Computed values

compound, symmetry, system, functional, remark, result, measured
Ag2Cd, Immm, "(100) surface, 9.1 Å film", optB88-vdW, -, E_surf 1.1 J/m2, -
α-quartz SiO₂, P3₁21, -, rigid-ion Morse (force field), -, volume per atom 13 Å3/atom, volume 12.56 Å³/atom (diffraction)
1H-CaAlSi(112̄0) surface, -, 16.8 Å film, GGA-PBEsol, doubtful: it includes the strain energy of another functional's geometry, E_surf 1.1 J/m2, -
In₂NP(112̄0) surface, P3m1, 7.6 Å film, PBE+D3(BJ), doubtful: it includes the strain energy of another functional's geometry, E_surf 0.6 J/m2, -
BC8 Ge(110) surface, -, "9.8 Å film, hydrogen-capped", revPBE, -, electronic density of states near the Fermi level (within about 0.2 eV) 0.024 states/eV per atom, -
Bi4Sb4Te11Se, Pm, -, MACE-MPA-0 (machine-learned potential), doubtful: it includes the strain energy of another functional's geometry, alloy formation enthalpy from the C2/m parent compounds BiSbTe₃ and BiSbSe₃ 6.575 meV atom⁻¹, -
PbNi3SnS2, R-3m, "Cu substituting for Pb, 1 in 4", GGA-PBE, doubtful, electronic density of states near the Fermi level (within about 0.4 eV) 0.521 states/eV per atom, -
AgCuZn2, P4/mmm, -, LDA, -, electronic density of states near the Fermi level (within about 0.2 eV) 0.255 states/eV per atom; average v_F 11.97 10⁵ m/s, -
TiO₂(001) surface, Pnma, 4.5 Å film, PBEsol+U, -, valence band maximum below the vacuum level 6.0 eV, "TiO2 (P42/mnm): ionisation energy 7.36 eV (single crystal, (001) face, photoelectron spectroscopy)"
BaSrRuSnO₆, I4̄, -, LDA, doubtful: the cell and its end members may not have kept one structure, alloy formation enthalpy from the I4/m parent compounds Sr₂RuSnO₆ and Ba₂RuSnO₆ 9.090 meV atom⁻¹, -
YPdGe, F4̄3m, -, GGA-PBE, -, formation energy from the elements -0.8 eV per atom, -
ZrSeTe, P3m1, -, PBE+D3(BJ), -, a-axis length 3.801 Å; lattice constant c 6.346 Å, -
InBP₂(112̄0) surface, R3m, 7.3 Å film, LDA, -, valence band maximum below the vacuum level 5.2 eV, -
SrCu2As2, I4/mmm, "(101) surface, 11.6 Å film", RPBE, -, electronic density of states near the Fermi level (within about 0.2 eV) 0.347 states/eV per atom, -
Ta₂O₅(010) surface, Cmmm, 13.1 Å film, GGA-PBE, -, valence band maximum below the vacuum level 5.6 eV, -
ordered AlAs₀.₈Sb₀.₂, R3m, "Si at the Al position (site 1 of 5), 1 in 20", PET-OMat-S (machine-learned potential), -, substitution energy E_sub 1.4 eV, -
Ti₃AlC₂ MAX phase, -, -, RPBE, -, electronic density of states near the Fermi level (within about 0.4 eV) 0.325 states/eV per atom, -
LiCr₃O₈, Pnnm, "neutral O monovacancy (site 1 of 3), 48-atom cell", r²SCAN, not the ground state, maximum atomic displacement in the host lattice 0.548 Å, -
Co, -, "(111) film, about 14 Å thick, with Rh for the outermost Co", LDA (VWN), -, electronic density of states near the Fermi level (within about 0.2 eV) 1.351 states/eV per atom; spin polarisation of the electronic states near the Fermi level -39.09 %; maximum local spin moment 1.791 μ_B, -
Mg₃HgZn₄S₈, R3m, -, PET-OMAD-S (machine-learned potential), -, formation energy from the elements -0.9 eV per atom, -
Sc₄AlInN₆, C2/m, -, GGA-PBEsol, -, volume per atom 11 Å3/atom, -
L11 NiCu(112̄0) surface, -, 4.9 Å film, LDA, -, E_vac − E_F 4.9 eV, -
ZrSnS₄(110) surface, Imma, 5.1 Å film, HSE06@PBE, -, theoretical band gap 1.9 eV, -
wurtzite SiGe, P63mc, "(11-20) surface, 9.9 Å film, hydrogen-capped", HSE06@PBE, -, theoretical minimum direct energy gap 2.327 eV, -
GeAs, -, sheet, GLLB-SC, -, m_h* (harmonic average over directions) 0.360 mₑ, -
tetragonal BaSnF₄, -, "sheet, 2 layers", r2SCAN+D3(BJ), -, cleavage energy 0.3 J/m2, -
ordered InSe₀.₅S₀.₅, P6₃mc, "sheet, 1 layer", PBE+D3, doubtful, valence band maximum below the vacuum level 6.1 eV, -
Te5Se, P2, "(100) surface, 5.8 Å film", HSE06@PBE, -, theoretical minimum direct energy gap 1.282 eV, -
Hf₂Au, -, "(110) film, about 9 Å thick, with Cu for the outermost Au", optB88-vdW, -, electronic density of states near the Fermi level (within about 0.2 eV) 1.249 states/eV per atom, -
ferroelectric orthorhombic HfO₂(100) surface, -, 5.2 Å film, HSE06@PBE, -, theoretical minimum direct energy gap 5.936 eV, bulk HfO2 (phase not stated): smallest direct gap 5.9 eV
InGaSe2, R3m, -, PBE+D3(BJ), -, m_h* (harmonic average over directions) 0.117 mₑ, -
paraguanajuatite (Bi₂Se₃), -, "sheet, 1 layer", PBE+D3(BJ), -, valence band maximum below the vacuum level 5.9 eV, -